{"compound": "C₂Hf₃N", "space_group": "P3̄m1", "method": "DFT (r2SCAN)", "ρ_a(300 K) [μΩ·cm]": 8.7, "electrical resistivity along the c axis at 300 K [μΩ·cm]": 15}
{"compound": "B₂Fe₂Lu", "space_group": "I4/mmm", "method": "DFT (PBEsol)", "ρ_a(300 K) [μΩ·cm]": 34, "electrical resistivity along the c axis at 300 K [μΩ·cm]": 24}
{"compound": "YRuSi", "space_group": "Pnma", "method": "DFT (r2SCAN)", "ρ_a(300 K) [μΩ·cm]": 150, "ρ_b(300 K) [μΩ·cm]": 45, "electrical resistivity along the c axis at 300 K [μΩ·cm]": 75}
{"compound": "CoSbTe", "space_group": "Pmn21", "method": "DFT (r2SCAN)", "ρ_a(300 K) [μΩ·cm]": 22, "ρ_b(300 K) [μΩ·cm]": 36, "electrical resistivity along the c axis at 300 K [μΩ·cm]": 27}
{"compound": "LiN", "space_group": "Immm", "method": "DFT (r2SCAN)", "ρ_a(300 K) [μΩ·cm]": 10, "ρ_b(300 K) [μΩ·cm]": 60, "electrical resistivity along the c axis at 300 K [μΩ·cm]": 51}
{"compound": "NiAs-type IrSn", "space_group": "P6₃/mmc", "method": "DFT (r2SCAN)", "ρ_a(300 K) [μΩ·cm]": 8.0, "electrical resistivity along the c axis at 300 K [μΩ·cm]": 18}
{"compound": "AgAl₂Zn", "space_group": "R3̄m", "method": "DFT (r2SCAN)", "ρ_a(300 K) [μΩ·cm]": 6.6, "electrical resistivity along the c axis at 300 K [μΩ·cm]": 14}
{"compound": "GeSb₃Zr₅", "space_group": "P6₃/mcm", "method": "DFT (r2SCAN)", "ρ_a(300 K) [μΩ·cm]": 74, "electrical resistivity along the c axis at 300 K [μΩ·cm]": 40}
{"compound": "NiAs-type MnSb", "method": "DFT (PBEsol)", "ρ_a(300 K) [μΩ·cm]": 24, "electrical resistivity along the c axis at 300 K [μΩ·cm]": 18, "measured": "MnSb (P63/mmc): resistivity = 100 μΩ cm (film, 75 nm, 295 K, Hall bar), resistivity = 93 μΩ cm (film, 16 nm, 295 K, Hall bar)"}
{"compound": "SrPd2P2", "space_group": "I4/mmm", "method": "DFT (r2SCAN)", "ρ_a(300 K) [μΩ·cm]": 36, "electrical resistivity along the c axis at 300 K [μΩ·cm]": 14}
{"compound": "B₂Ru₂Sr", "space_group": "I4/mmm", "method": "DFT (r2SCAN)", "ρ_a(300 K) [μΩ·cm]": 41, "electrical resistivity along the c axis at 300 K [μΩ·cm]": 330}
{"compound": "Hf", "space_group": "P6₃/mmc", "method": "DFT (r2SCAN)", "ρ_a(300 K) [μΩ·cm]": 46, "electrical resistivity along the c axis at 300 K [μΩ·cm]": 76, "measured": "Hf (hexagonal, P63/mmc): resistivity = 32 μΩ cm (single crystal, in the basal plane, 273 K), resistivity = 32.7 μΩ cm (single crystal, along c, 273 K)"}
{"compound": "AlSi₂Y₂", "space_group": "Immm", "method": "DFT (r2SCAN)", "ρ_a(300 K) [μΩ·cm]": 31, "ρ_b(300 K) [μΩ·cm]": 17, "electrical resistivity along the c axis at 300 K [μΩ·cm]": 41}
{"compound": "AlB2-type B₂Mn", "method": "DFT (PBEsol)", "ρ_a(300 K) [μΩ·cm]": 32, "electrical resistivity along the c axis at 300 K [μΩ·cm]": 21, "measured": "resistivity = 71 μΩ cm (293 K)"}
{"compound": "CuGaNiPt", "space_group": "Pmmm", "method": "DFT (r2SCAN)", "ρ_a(300 K) [μΩ·cm]": 9.4, "ρ_b(300 K) [μΩ·cm]": 16, "electrical resistivity along the c axis at 300 K [μΩ·cm]": 12}
{"compound": "Hf4AlAs", "space_group": "I422", "method": "PBEsol with spin–orbit coupling", "ρ_a(300 K) [μΩ·cm]": 39, "electrical resistivity along the c axis at 300 K [μΩ·cm]": 25}